First-principles data

Task: estimate the GGA-PBEsol result for Cs2Te3 (space group Cmc21) (-1% uniaxial strain along [100]).
Answer: volume 42.4 Å³ per atom

Task: estimate the HSE result for Al2In3PSb4 (space group C2, monoclinic).
Answer: onset of strong absorption (10 per μm) 2.102 eV, reflectance at 589 nm 40.36 %, refractive index at 589 nm 4.430, extinction coefficient at 589 nm 0.474, refractive index at 193 nm 0.973 and extinction coefficient at 193 nm 2.412

As measured, unstrained MgTe (P63mc) has a volume of 33.00 Å³/atom (diffraction).
Task: estimate the GGA-PBEsol result for magnesium telluride (MgTe) (space group F-43m, cubic) (biaxial ε∥ = +1%, (110) plane).
Answer: volume 33.7 Å³ per atom

Task: estimate the HISS result for MnPt3Fe4 (space group Pmmm, orthorhombic).
Answer: net magnetic moment 2.29 μB per atom

Task: estimate the r²SCAN result for Cr2Mo2C3 (space group C2/m, monoclinic) ([010] axis strained by +1.5%, remaining dimensions unchanged).
Answer: density of states within about 0.2 eV of the Fermi level 0.678 states/eV per atom, energy relative to the unstrained cell 3.064 meV/atom and uniaxial stress, positive in tension 5.945 GPa

Task: estimate the GGA-PBEsol result for ZnCo2Sc2 (space group Immm, orthorhombic).
Answer: density of states within about 0.2 eV of the Fermi level 0.758 states/eV per atom

Q: What does GGA-PBEsol give for FePtPd3Cu3 (space group Pmm2)?
A: The net magnetic moment is 0.51 μB per atom.

Q: What does SCAN give for Cs3SbO4 (space group Imm2)?
A: The mean electron effective mass is 0.43 electron masses.

Q: What does r²SCAN give for Zn3NaKO4 (space group Cm, monoclinic) (biaxial ε∥ = +2.25%, (001) plane) (remark: doubtful)?
A: The hole mass (harmonic mean over directions) is 1.379 m_e.

Task: estimate the PBEsol+D3 result for Rb2CaF2I2 (space group I4/mmm).
Answer: formation energy -2.79 eV per atom

Q: What does BEEF-vdW give for ZrTi3V8N4 (space group I4mm) (remark: doubtful: it includes the strain energy of another functional's geometry)?
A: The formation energy is -0.82 eV per atom.

Q: What does SevenNet-l3i5 (machine-learned potential) give for Mn3Co4Ga (space group P4/mmm)?
A: The lowest optical phonon at the zone centre (negative if imaginary) is 79.73 cm⁻¹.